Computed values

With LDA, we obtain for Nb2CN (Imm2, No. 44) a N(E) within ~0.2 eV of E_F of 0.519 states/eV per atom and a ⟨v_F⟩ of 3.367 10⁵ m/s.
With PBEsol, we obtain for K2As2SnS6 (P-3, No. 147) (+0.75% axial strain in the [11-20] direction) an elastic strain energy of 0.199 meV per atom and a σ_uniaxial (tensile > 0) of 0.407 GPa.
With PBE, we obtain for Si3C2 (Imm2, No. 44) (under 5 GPa) a maximum first-shell bond length around silicon of 2.845 angstrom and a change in cell volume of -4.485 %.
With PBE, we obtain for AuInSTe (R3m, No. 160) (under 4.5 GPa) a mean atomic volume of 27 A^3/atom.
Calculations on Zr2CoCu (Pm, No. 6) (-0.75% axial strain in the [001] direction) with EAM (force field) (remark: doubtful: it relaxed to a cell whose proportions differ from the given one's by over 8%) yield an elastic strain energy of 0.208 meV per atom and a σ_uniaxial (tensile > 0) of -0.546 GPa.
With PBE, we obtain for rhombohedral BiFeO3 (under 4.5 GPa) a net magnetization of 0.0 μB per atom. As measured, BiFeO3 (perovskite) has a saturation moment per atom of 0.01 μB (in a saturating field, 5 K, weak ferromagnetism of canted antiferromagnet, epitaxial film, SQUID magnetometry).
With SevenNet-l3i5 (machine-learned potential), we obtain for HfTiO4 (R-3m, No. 166) a mean atomic volume of 10 A^3/atom.
With PBE, we obtain for SnGe3Si2N8 (Pm, No. 6) a conduction-band effective mass of 0.30 m0.
With HSE06, we obtain for CsAu (Pm-3m, No. 221) (-2.25% axial strain in the [111] direction) a theoretical band gap of 0.9 eV. As measured, unstrained CsAu (CsCl type, Pm-3m) has an optical gap of 2.6 eV (298 K).
Calculations on YSc2In2N5 (R3m, No. 160) with PBE yield a conduction-band effective mass of 0.56 m0.
With vdW-DF, we obtain for HfNb (P21/m, No. 11) (remark: without LO-TO splitting) a maximum zone-center phonon frequency (no LO-TO splitting) of 177 cm^-1.
With vdW-DF-cx, we obtain for In3Ga2AsSb4 (R3m, No. 160) ((0001) plane strained biaxially by -0.8%) a mean atomic volume of 32 A^3/atom.
Calculations on B20 CoSi ((001) plane strained biaxially by +1%) with AM05 (remark: without LO-TO splitting) yield a maximum zone-center phonon frequency (no LO-TO splitting) of 449 cm^-1. Experiment gives unstrained CoSi (B20 cubic, P213) a highest zone-centre phonon of 423.4 cm⁻¹ (single crystal, 40 K, inelastic neutron scattering).
With PET-OMat-S (machine-learned potential), we obtain for ScAlP2 (P3m1, No. 156) a bulk modulus B_0 of 67 GPa.
Calculations on W2MoS4Se2 (P3m1) (+2% uniaxial strain along [0001]) with GFN1-xTB (tight binding) yield a direction-averaged hole mass m_h (harmonic mean) of 0.905 m0, an elastic strain energy of 1.449 meV per atom and a σ_uniaxial (tensile > 0) of 1.231 GPa.
Calculations on In2ScAlN4 (Pm, No. 6) with PBE yield an average nearest-neighbor distance at the 4-coordinate Sc site of 2.132 angstrom.
With MACE-MPA-0 (machine-learned potential), we obtain for L12 NbZn3 (remark: without LO-TO splitting) a maximum zone-center phonon frequency (no LO-TO splitting) of 237 cm^-1.
With WC, we obtain for B2 LuAu ((001) plane strained biaxially by +2%) a mean atomic volume of 21 A^3/atom. When unstrained LuAu (Pm-3m) is measured, the volume is 21.35 Å³/atom (diffraction).
With PBE, we obtain for fcc Cu a mean atomic volume of 12 A^3/atom. Experimentally, it has a volume of 11.81 Å³/atom (diffraction).
Calculations on a free-standing 2D crystal of Hf2TiSe6 (uniaxial strain of +1% parallel to the shortest primitive vector) with r2SCAN yield an E_vac − E_CBM of 5.3 eV.
With rSCAN, we obtain for CdZnS2 (P3m1) (P3m1 order with 12% unlike pairs) (remark: doubtful: it includes the strain energy of another functional's geometry) a ΔE_f of -0.9 eV/atom.
With PBE+D3(BJ), we obtain for WMo3S3Se5 (P3m1, No. 156) ((0001) plane strained biaxially by -2.4%) (remark: doubtful: the gap is so narrow that the bands may be inverted) a conduction-band effective mass of 0.58 m0.
With PBEsol, we obtain for HInO2 (Pmn21, No. 31) (-3% axial strain in the [001] direction) a lattice parameter a of 3.317 angstrom, a b of 4.611 angstrom, a lattice parameter c of 5.136 angstrom, a theoretical density of 6.250 g/cm3, an average nearest-neighbor distance ⟨d_NN⟩ of 1.426 angstrom and a shortest center-to-vertex distance in the O coordination polyhedron of 1.088 angstrom. When HInO2 (Pmn21) is measured, a = 3.27, b = 4.56, c = 5.26 Å (diffraction, on the paper's own axes). When unstrained HInO2 (Pmn21) is measured, the density is 6.25 g/cm³ (X-ray density).
With PBEsol, we obtain for NiZnGa4 (C2/m, No. 12) ((001) plane strained biaxially by -2.25%) (remark: doubtful) an elastic strain energy of 7.892 meV per atom.
With PBE, we obtain for FeIrP (Amm2, No. 38) ((001) plane strained biaxially by -1%) a net magnetization of 0.7 μB per atom.
Calculations on GeSb2Te4 (R-3m) (-2.4% biaxial strain in the (0001) plane) with PBEsol yield an elastic strain energy of 5.683 meV per atom and a mean biaxial stress (tension positive) of -1.000 GPa.
Calculations on MoSSe (P-6m2, No. 187) with SevenNet-0+D3(BJ) (machine-learned potential) yield a mean atomic volume of 19 A^3/atom.
With HSE06@PBE, we obtain for BN (P-6m2, No. 187) (+3% axial strain in the [11-20] direction) a theoretical band gap of 5.6 eV. Measurements on unstrained BN (P-6m2) find an optical gap of 6.04 eV (deep-UV cryogenic micro-photoluminescence of the exciton).
Calculations on PdPtGe2 (Pmn21, No. 31) (fixed PdNiGe2 cell) with PBEsol yield a theoretical band gap of 0.0 eV.
With PBEsol, we obtain for rhombohedral perovskite LaAlO3 a mean atomic volume of 11 A^3/atom. As measured, it has a volume of 10.85 Å³/atom (diffraction).
Calculations on Ag2VNbO6 (R3) with PET-OMat-S (machine-learned potential) (remark: without LO-TO splitting) yield a maximum zone-center phonon frequency (no LO-TO splitting) of 822 cm^-1.
Calculations on Sn3SiGe4 (P3m1, No. 156) with PET-MAD-S 1.6 (machine-learned potential) yield a mean atomic volume of 27 A^3/atom.